Calculated properties

PBE+U gives K<sub>2</sub>VF<sub>7</sub> (potassium vanadium fluoride) (Pmmn, #59) a highest spin moment of any atom of 0.000 μB.
PET-OMat-S (machine-learned potential) gives TiTa3Ru4 (Cmmm) an incompressibility of 237 GPa.
HSE06@PBE gives CdGe<sub>2</sub>HfO<sub>5</sub> (P3m1, #156) a computed E<sub>g</sub> of 1.49 eV.
rev-vdW-DF2 predicts that GeS (Fm-3m) (on the lattice of GeSe) has a ν<sub>H</sub> of 0.136, a v<sub>L</sub> (polycrystal) of 4.813 km/s, a S-wave velocity of the polycrystalline material of 3.123 km/s and a Θ<sub>D</sub> (elastic) of 358.0 K.
r2SCAN+D3(BJ) predicts that PbHgTe<sub>2</sub> (lead mercury telluride) (R3m, #160) ((0001) in-plane biaxial strain of +1.2%) has a m<sub>e</sub>* of 0.24 mₑ.
LDA (VWN) gives IrPtP<sub>2</sub>F<sub>2</sub> (P3m1, #156) (under 1.5 GPa) a N(E) within ~0.2 eV of E<sub>F</sub> of 0.552 states/eV per atom.
PBEsol predicts that InAl<sub>2</sub>P<sub>2</sub>As (Imm2, #44) has an incompressibility of 75 GPa.
MACE-MPA-0 (machine-learned potential) gives WMoO<sub>6</sub> (tungsten molybdenum oxide) (P4mm, #99) (uniaxially strained by -0.8% along [100]) a wavenumber of the lowest-lying optical phonon at the Brillouin zone centre (negative if imaginary) of -97.06 1/cm.
PBEsol predicts that Pb<sub>2</sub>HfZrO<sub>6</sub> (lead hafnium zirconium oxide) (I4mm, #107) ((110) in-plane biaxial strain of +1%) has a volume per atom of 14.4 A^3/atom.
r²SCAN gives CsK intermetallic (Pm-3m, #221) ((001) in-plane biaxial strain of -2%) a N(E) within ~0.2 eV of E<sub>F</sub> of 0.928 states/eV per atom, an average electron speed at the Fermi level of 4.837 10⁵ m/s, an energy relative to the unstrained structure of -0.182 meV per atom and a direction-averaged in-plane stress σ<sub>ip</sub> (positive for tension) of -0.002 GPa.
rigid-ion Morse (force field) predicts that Ba<sub>3</sub>ZrTi<sub>2</sub>O<sub>9</sub> (barium zirconium titanium oxide) (P4mm, #99) (under 10 GPa) has a volume per atom of 12.8 A^3/atom.
MS2 predicts that a free-standing 2D crystal of CrPSe<sub>4</sub> has an ionization potential of 5.59 eV.
PBEsol predicts that RbAuTe<sub>2</sub> (rubidium gold telluride) (P6<sub>3</sub>/mmc, #194) (in the RbYTe<sub>2</sub> lattice) has a wavenumber of the lowest-lying optical phonon at the Brillouin zone centre (negative if imaginary) of -49.37 1/cm.
PBEsol predicts that SiZr<sub>3</sub>O<sub>8</sub> (Pmmm, #47) has a computed E<sub>g</sub> of 1.43 eV.
r²SCAN gives InAl2P3 (P3m1) (-3.6% biaxial strain in the (0001) plane) an ε(0) of 10.1.
PBEsol gives cubic Laves phase SrIr<sub>2</sub> an a-axis length of 7.648 Å, a calculated density of 14.02 g/cm3, an avg. NN distance r<sub>NN</sub> of 2.859 Å, a smallest first-neighbour distance of strontium of 3.171 Å and a longest Sr–neighbour distance in the first coordination sphere of 3.312 Å. Measurements on it find a = 7.7 Å (C15).
GFN1-xTB (tight binding) gives WMo<sub>3</sub>S<sub>3</sub>Se<sub>5</sub> (P3m1, #156) ((0001) in-plane biaxial strain of +1.6%) a m<sub>e</sub>* of 0.99 mₑ.
SCAN gives NiPdSi<sub>2</sub> (nickel palladium silicide) (P2<sub>1</sub>, #4) (remark: doubtful: it includes the strain energy of another functional's geometry) an enthalpy of formation of -0.35 eV atom⁻¹.
optB88-vdW predicts that LuGa3 (Pm-3m) (+1.5% uniaxial strain along [111]) has a volume per atom of 18.8 A^3/atom. As measured, unstrained LuGa3 (Pm-3m) has a volume of 18.11 Å³/atom (diffraction).
r²SCAN gives In<sub>5</sub>GaAs<sub>6</sub> (indium gallium arsenide) (Cm, #8) a volume per atom of 27.5 A^3/atom.
HSE06@PBE predicts that Hg<sub>2</sub>Ge<sub>2</sub>N<sub>3</sub>Cl<sub>3</sub> (R3, #146) has a computed minimum direct band gap of 1.361 eV.
LDA gives hexagonal SbNbAs2Cl2 (P-6m2, no. 187) a N(E) within ~0.2 eV of E<sub>F</sub> of 0.535 states/eV per atom.
SevenNet-0 (machine-learned potential) gives rhombohedral TiAlO3 (R-3, no. 148) a volume per atom of 9.7 A^3/atom.
MACE-MPA-0+D3(BJ) (machine-learned potential) predicts that TlAlSb<sub>2</sub> (thallium aluminum antimonide) (P-4m2, #115) has an incompressibility of 52 GPa.